{"compound": "MgCeSn", "space_group": "I4/mmm", "method": "PBEsol", "B0 [GPa]": 56}
{"compound": "PtSe2Br6", "space_group": "P-1", "method": "rev-vdW-DF2", "B0 [GPa]": 13}
{"compound": "Co2NiZnN", "space_group": "P4/mmm", "method": "HSE06", "B0 [GPa]": 168}
{"compound": "AuInSe2", "space_group": "R-3m", "method": "PET-OMat-S (machine-learned potential)", "B0 [GPa]": 44}
{"compound": "Na3AgLi2Sb2", "space_group": "P3m1", "method": "PBEsol", "B0 [GPa]": 29}
{"compound": "TaNb2Mn", "space_group": "Immm", "method": "MACE-MPA-0 (machine-learned potential)", "B0 [GPa]": 213}
{"compound": "HfGeO4", "space_group": "Cmmm", "method": "PET-OMAD-S (machine-learned potential)", "B0 [GPa]": 221, "measured": "HfGeO4 (I41/a): bulk modulus 242 GPa (high-pressure angle-dispersive powder X-ray diffraction)"}
{"compound": "Mg2Zn3Se5", "space_group": "R3m", "method": "PBEsol", "B0 [GPa]": 57}
{"compound": "SrSnO3", "space_group": "R-3", "method": "PBEsol", "B0 [GPa]": 118}
{"compound": "NbIrSn", "space_group": "F-43m", "method": "MACE-MPA-0 (machine-learned potential)", "B0 [GPa]": 162}
{"compound": "GeTiO4", "space_group": "P2/c", "method": "PBEsol", "B0 [GPa]": 233}
{"compound": "CsPbBr2Cl", "space_group": "Cmc21", "method": "PET-OMat-S (machine-learned potential)", "B0 [GPa]": 15}
{"compound": "ZrRuNiMg", "space_group": "F-43m", "method": "MACE-MPA-0 (machine-learned potential)", "B0 [GPa]": 133}
{"compound": "Mg2CdZnS4", "space_group": "P-4m2", "method": "MACE-MPA-0 (machine-learned potential)", "B0 [GPa]": 58}
{"compound": "Ti2Ag5Au", "space_group": "Cmmm", "method": "PBEsol", "B0 [GPa]": 139}
{"compound": "Ti4AlAsN2", "space_group": "P-6m2", "method": "PET-MAD-S 1.6 (machine-learned potential)", "B0 [GPa]": 160}
{"compound": "In2HfO5", "space_group": "Cmcm", "method": "PBEsol", "B0 [GPa]": 158}
{"compound": "Nb2AuC", "space_group": "R-3m", "method": "MACE-MPA-0 (machine-learned potential)", "B0 [GPa]": 134}
{"compound": "LiMg2GaS4", "space_group": "I-42m", "method": "SevenNet-0 (machine-learned potential)", "B0 [GPa]": 46}
{"compound": "InGa3P2Sb2", "space_group": "P-4m2", "method": "PBEsol", "B0 [GPa]": 61}
{"compound": "LaPt5Al2", "space_group": "I4/mmm", "method": "HSE06", "B0 [GPa]": 168}
{"compound": "In4AlP5", "space_group": "R3m", "method": "GFN1-xTB (tight binding)", "B0 [GPa]": 68}
{"compound": "CdAgBi", "space_group": "P63mc", "method": "PBEsol", "B0 [GPa]": 61}
{"compound": "AgCd2GaSe4", "space_group": "I-42m", "method": "PET-OMat-S+D3(BJ) (machine-learned potential)", "B0 [GPa]": 52}
{"compound": "Zr2TeS", "space_group": "Pmc21", "method": "MACE-MPA-0 (machine-learned potential)", "B0 [GPa]": 87}
{"compound": "CrVO4-type InPO4", "space_group": "Cmcm", "method": "r²SCAN", "B0 [GPa]": 102, "measured": "bulk modulus 97 GPa (powder, synchrotron XRD in a diamond anvil cell)"}
{"compound": "CaZn2SeO6", "space_group": "R3", "method": "PBEsol", "B0 [GPa]": 146}
{"compound": "Fr2ZnH4", "space_group": "I4/mmm", "method": "PBEsol", "B0 [GPa]": 16}
{"compound": "TaV3O10", "space_group": "P1", "method": "PBEsol", "B0 [GPa]": 116}
{"compound": "Ca2La4Pb2ON", "space_group": "I4/mmm", "method": "PET-OMat-S (machine-learned potential)", "B0 [GPa]": 59}
{"compound": "hcp Pb", "space_group": "P63/mmc", "system": "started as C2/m", "method": "PBEsol", "B0 [GPa]": 48, "measured": "bulk modulus 46.63 GPa (hcp, high-pressure phase, extrapolated to zero pressure, diamond anvil XRD)"}
{"compound": "NaAlSbH", "space_group": "P63mc", "method": "CAM-B3LYP", "B0 [GPa]": 30}